Computed values

When MnPtSi (Pnma) is measured, the saturation moment per atom is 0.9667 μB (powder, in a saturating field, 1.8 K, SQUID magnetometry).
Q: What does r²SCAN give for MnPtSi in Pnma, orthorhombic?
A: The largest local moment is 3.69 μ_B, the saturation magnetisation μ_0M_s is 0.94 T, the absolute DOS spin polarization at E_F is 1 % and the magnetic energy difference ΔE = E_other − E_FM (lowest-energy other order) is 14 meV per magnetic atom.

Task: estimate the r²SCAN result for CaCoN in P4/mmm.
Answer: largest local moment 1.36 μ_B, saturation magnetisation μ_0M_s 0.00 T and magnetic energy difference ΔE = E_other − E_FM (lowest-energy other order) -281 meV per magnetic atom

Q: What does r²SCAN give for Fe14Pd44BeSi in Pm?
A: The largest local moment is 3.57 μ_B, the saturation magnetisation μ_0M_s is 0.83 T, the absolute DOS spin polarization at E_F is 36 % and the magnetic energy difference ΔE = E_other − E_FM (lowest-energy other order) is 12 meV per magnetic atom.

Task: estimate the r²SCAN result for LaZrO3 in Pnma, orthorhombic.
Answer: largest local moment 0.18 μ_B, saturation magnetisation μ_0M_s 0.00 T and magnetic energy difference ΔE = E_other − E_FM (lowest-energy other order) -27 meV per magnetic atom

Task: estimate the r²SCAN+U result for Mg2ZrV2O6 in Pnma, orthorhombic.
Answer: largest local moment 2.11 μ_B, saturation magnetisation μ_0M_s 0.00 T and magnetic energy difference ΔE = E_other − E_FM (lowest-energy other order) -170.3 meV per magnetic atom

Experiment gives Fe2O3 (α, corundum, R-3c) an ordered moment of 5 μB (for Fe, approximate, neutron diffraction). Experiment gives Fe2O3 (γ (maghemite)) a saturation magnetisation of 0.52 T (saturation).
Task: estimate the r²SCAN result for Fe2O3 in Pbca.
Answer: largest local moment 3.72 μ_B, saturation magnetisation μ_0M_s 0.00 T and magnetic energy difference ΔE = E_other − E_FM (lowest-energy other order) -371 meV per magnetic atom

Q: What does r²SCAN+rVV10 give for EuHg23Cd8S32 in P-42m, tetragonal (remark: the magnetic order is undecided)?
A: The largest local moment is 6.62 μ_B, the saturation magnetisation μ_0M_s is 0.05 T and the magnetic energy difference ΔE = E_other − E_FM (lowest-energy other order) is 0.0 meV per magnetic atom.

Q: What does r²SCAN give for CsCo43Ni2 in P-31m, trigonal (remark: the magnetic order is undecided)?
A: The largest local moment is 2.04 μ_B, the saturation magnetisation μ_0M_s is 1.68 T, the absolute DOS spin polarization at E_F is 63 % and the magnetic energy difference ΔE = E_other − E_FM (lowest-energy other order) is 0.0 meV per magnetic atom.